Computed values

CsSrCl3 in Cm
functional: HSE06@PBE
calculated E_g^dir: 6.594 eV

cubic CaO4Rh2 in Fd-3m, +1.5% uniaxial deformation along [111]
functional: HSE06@PBE
calculated E_g^dir: 2.973 eV

jadeite (NaAlSi2O6) in C2/c, +1.5% biaxial strain in the (001) plane, other dimensions held
functional: r2SCAN meta-GGA
calculated E_g^dir: 6.087 eV

Na2Ba6TaBiO12 in R-3
functional: PBE0@PBE
calculated E_g^dir: 4.726 eV

tetragonal As2Ga5P3 in I-4m2
functional: B3LYP
calculated E_g^dir: 1.926 eV
observed: GaP0.6As0.4 (alloy, F-43m): smallest direct gap = 2.16 eV (polycrystal, 1e+17 carriers per cm³, 300 K, electroreflectance)

tetragonal CdTe2Zn in I-42d
functional: HSE06@PBE
calculated E_g^dir: 1.647 eV

monoclinic ZnGeN2 (zinc germanium dinitride) in P21/c, uniaxial strain ∥ [100]: +2%, transverse dimensions constant
functional: DFT (PBEsol)
calculated E_g^dir: 1.369 eV
observed: unstrained ZnGeN2 (Pna21): band gap = 3.42 eV (powder)

ideal β-cristobalite GeO2 in Fd-3m
functional: r2SCAN meta-GGA
calculated E_g^dir: 3.653 eV
observed: GeO2 (rutile, P42/mnm): band gap = 4.68 eV

tetragonal HfO4Sn in I41md, at 15 GPa
functional: HSE06@PBE
calculated E_g^dir: 4.688 eV

rhombohedral Bi2S3Sb2Se3 in R3m, at 1 GPa
functional: HSE03
calculated E_g^dir: 0.505 eV

trigonal SSeSi in P3m1, in the GeSSe lattice
functional: DFT (PBE)
calculated E_g^dir: 1.384 eV

monoclinic HfO8Ti3 in C2/m
functional: GFN1-xTB (tight binding)
calculated E_g^dir: 1.408 eV